ordered Ba1.5Sr0.5NF (No. 8) was studied in hybrid DFT (HSE06), where its net magnetic moment μ equals 0.00 μ_B/atom. A neutral Cu vacancy in ZrPd2Cu (I4/mmm) was studied in DFT (r2SCAN), where its change in total supercell magnetisation on introducing a vacancy equals 0.00 μB. Within r2SCAN+rVV10, Ag2AuBr6 (No. 2) is found to have a density ρ of 5.60 g/cm^3, a decomposition energy ΔE_d (compound minus competing phases) of 54 meV per atom and a cohesive energy per atom of 2.36 eV/atom. Within DFT (LDA), ZrGeTe (No. 129) is found to have a mean atomic volume of 20.6 Å³/atom. Experimentally, it has a volume of 21.42 Å³/atom (diffraction).